First-principles data

PET-OMat-S (machine-learned potential) run on MoSi2-type AlAu₂ (I4/mmm, #139) finished: volume per atom = 16.7 Å³ per atom
SevenNet-0+D3(BJ) (machine-learned potential) run on Ruddlesden–Popper Ti₂Sr₃O₇ finished: volume per atom = 13.0 Å³ per atom; vs expt.: volume = 12.92 Å³/atom (diffraction)
GGA-PBEsol run on Ni4N (Pm-3m), -0.8% biaxial strain in the (001) plane finished: volume per atom = 9.8 Å³ per atom
rMS-RPBEl run on SnIn₂AgAu₂ (P-4m2, #115), biaxially strained by -0.75% in the (001) plane finished: volume per atom = 23.0 Å³ per atom
HSE12s run on SrAg2GeSi (Fmm2) finished: volume per atom = 21.1 Å³ per atom
r2SCAN+rVV10 run on CuAuSc (Cmcm, #63) finished: volume per atom = 17.0 Å³ per atom
HSE12s run on Al₂AgNi (Fm-3m, #225) finished: volume per atom = 13.9 Å³ per atom
GGA-PBEsol run on ZnCdO2 (P4/mmm) finished: volume per atom = 11.5 Å³ per atom
r2SCAN+D3(BJ) run on NiIrCa₂ (R3m, #160) finished: volume per atom = 26.1 Å³ per atom
SevenNet-0 (machine-learned potential) run on CoTa₂P (Amm2, #38) (remark: doubtful: it relaxed to a cell whose proportions differ from the given one's by over 8%) finished: volume per atom = 14.4 Å³ per atom
PBEsol+D3(BJ) run on AlBAs₂ (P-4m2, #115), biaxially strained by -1.5% in the (001) plane finished: volume per atom = 17.2 Å³ per atom
r²SCAN run on Ag₃Ti (P6₃/mmc, #194) finished: volume per atom = 17.3 Å³ per atom
MACE-MPA-0 (machine-learned potential) run on CoB (Pnma, #62), biaxially strained by -3% in the (010) plane finished: volume per atom = 7.5 Å³ per atom; vs expt.: unstrained CoB (Pnma): volume = 7.86 Å³/atom (diffraction)
TM run on Mg₅Se₂Te₃ (I-4m2, #119), uniaxial strain ∥ [001]: +0.8% finished: volume per atom = 30.1 Å³ per atom
HSE run on NaO (P-6m2, #187) finished: volume per atom = 12.7 Å³ per atom; vs expt.: NaO (P-62m): volume = 12.48 Å³/atom (diffraction)
HSE run on Pd₂Ta (Immm, #71), uniaxial strain ∥ [001]: -1.5% finished: volume per atom = 15.4 Å³ per atom; vs expt.: unstrained Pd2Ta (Immm): volume = 15.36 Å³/atom (diffraction)